DFT results

Formula	Space group	lab value	Theory	Result
Ni2Mo2Cl11	P-1	-	r2SCAN+U+rVV10	maximum atomic magnetic moment μ_max 2.06 Bohr magnetons; net magnetization 0.06 T; FM stabilisation energy against the most favourable competing order -58 meV per magnetic atom
CoRh3O6	Pna21	-	r2SCAN+U	maximum atomic magnetic moment μ_max 2.36 Bohr magnetons; net magnetization 0.00 T; FM stabilisation energy against the most favourable competing order -7 meV per magnetic atom
Ca5CAs2	P212121	-	DFT-r2SCAN	maximum atomic magnetic moment μ_max 0.49 Bohr magnetons; net magnetization 0.00 T; FM stabilisation energy against the most favourable competing order -11 meV per magnetic atom
NiLu₂O₄	P-1	-	r2SCAN+U	maximum atomic magnetic moment μ_max 1.66 Bohr magnetons; net magnetization 0.00 T; FM stabilisation energy against the most favourable competing order -73 meV per magnetic atom
Al₂Fe₂Mn₆Nb₂TaZr₂	I-4	-	DFT-r2SCAN	maximum atomic magnetic moment μ_max 3.11 Bohr magnetons; net magnetization 0.00 T; absolute value of the spin polarization at E_F 0.00 %; FM stabilisation energy against the most favourable competing order -65 meV per magnetic atom
ZnCoVTi₂Si	Cmcm	-	DFT-r2SCAN	maximum atomic magnetic moment μ_max 1.36 Bohr magnetons; net magnetization 0.00 T; absolute value of the spin polarization at E_F 0.00 %; FM stabilisation energy against the most favourable competing order -15 meV per magnetic atom
calcite-type VBO3	R-3c	saturation moment per atom 0.362 μB (single crystal, static magnetisation)	r2SCAN+U	maximum atomic magnetic moment μ_max 1.61 Bohr magnetons; net magnetization 0.52 T; FM stabilisation energy against the most favourable competing order 7 meV per magnetic atom
VNb₂N₃	P-6m2	-	DFT-r2SCAN	maximum atomic magnetic moment μ_max 1.23 Bohr magnetons; net magnetization 0.00 T; absolute value of the spin polarization at E_F 0.00 %; FM stabilisation energy against the most favourable competing order -91 meV per magnetic atom